DFT results

| formula | symmetry | experiment | theory | remark | heat of formation [eV per atom] |
|---|---|---|---|---|---|
| Mg3ZnGe4O12 | C2 | - | r²SCAN | - | -2.20 |
| Li2O6TeTi | R3 | - | r²SCAN | - | -2.17 |
| BiMg4Sb3Sr2 | Amm2 | - | GGA-PBEsol | - | -0.63 |
| AuLiO2Te2Y2 | P-4m2 | - | GGA-PBEsol | - | -2.04 |
| β-AuTi3 | - | - | WC | - | -0.41 |
| O6PbSb2Sn | R3 | - | r²SCAN | - | -1.37 |
| CFLaO3 | P-62m | - | r²SCAN+D3(BJ)-ATM | - | -2.97 |
| Rh3Ta4 | P6/mmm | - | optB86b-vdW | - | -0.37 |
| In3LaPt | I4mm | - | HSE | - | -0.75 |
| LiYSSe | R3m | - | DFT-LDA | - | -1.88 |
| ordered Li3As0.5P0.5 | P-6m2 | - | PET-OMat-S (machine-learned potential) | - | -0.72 |
| AlBiCu | P63mc | - | HSE | - | 0.13 |
| Zn2NH | R-3m | - | RPA@r²SCAN | - | 0.29 |
| NaTe3V | C2221 | - | r²SCAN | - | -0.47 |
| Mg2LiInSe4 | Cm | - | LDA+SOC | doubtful: it includes the strain energy of another functional's geometry | -1.02 |
| Ga3AlN2As2 | R3m | - | r²SCAN | - | -0.25 |
| HfPdCuGa | F-43m | - | GGA-PBEsol | - | -0.52 |
| Pb2SSe2Sn2Te | Pmmm | - | HSE | - | -0.43 |
| Co3Mo | Pm-3m | Co3Mo (P63/mmc): formation enthalpy = -21.2 kJ/mol, or -0.05493 eV/atom (298 K, solid-electrolyte emf data) | RPA@PBEsol | doubtful: it includes the strain energy of another functional's geometry | 0.08 |
| Ag2CaSi4SrZn2 | C222 | - | HSE | - | -0.30 |
| MgSe4W | P2/c | - | HSE | - | -0.45 |
| CdMgSSe2Zn | Cc | - | GGA-PBEsol | - | -0.85 |
| BrGaI2 | Cm | - | r²SCAN+D3(BJ) | - | -0.92 |
| MnRh2 | C2/m | - | WC | not the ground state | -0.09 |